First-principles data

## PtCoHf2Si4 (#6), +4.5% equibiaxial strain in (001)
MACE-MPA-0 (machine-learned potential) results
remark: doubtful: it relaxed to a cell whose proportions differ from the given one's by over 8%
volume: 16 Å³/atom

## α-quartz SiO2, -1% equibiaxial strain in (0001)
PBE results
volume: 13 Å³/atom
experiment: unstrained SiO2 (P3121): volume = 12.56 Å³/atom (diffraction)

## IrPt2NiSi2 (R-3m), at 8 GPa
LDA results
volume: 14 Å³/atom

## IrSrBaO4 (#107), -2.4% equibiaxial strain in (001)
PBEsol results
volume: 14 Å³/atom

## HfWCSi (R3m)
PBEsol results
volume: 14 Å³/atom

## GeS (#186)
PET-MAD-S 1.6 (machine-learned potential) results
volume: 25 Å³/atom
experiment: GeS (Pnma): volume = 20.54 Å³/atom (diffraction)

## InY3N4 (#166), under uniaxial strain of -0.8% in the [0001] direction
LDA results
volume: 14 Å³/atom

## ZnYSi (#189)
PBEsol results
volume: 19 Å³/atom

## TiO2 (Pnma)
PBE results
volume: 17 Å³/atom
experiment: TiO2 (P42/mnm): volume = 10.41 Å³/atom (diffraction)

## Mg2Cd2SeTe3 (Fmm2), +2.4% biaxial strain in the (001) plane
PBEsol results
volume: 32 Å³/atom

## Sn2Zn2SSe3 (Pm), at 2 GPa
rev-vdW-DF2 results
volume: 24 Å³/atom

## Ag6S2HCl (#5)
PBE results
volume: 20 Å³/atom

## NiCoFe2 (#123), -1% equibiaxial strain in (100)
PBEsol results
volume: 11 Å³/atom

## NiMg2 (#140), at 20 GPa
PBE results
volume: 14 Å³/atom
experiment: NiMg2 (P6222) at ambient pressure: volume = 17.25 Å³/atom (diffraction)

## CsCl-type RuSi
PBEsol results
volume: 12 Å³/atom

## W2TeO9 (P4/mmm), -1% biaxial strain in the (001) plane
r2SCAN results
volume: 13 Å³/atom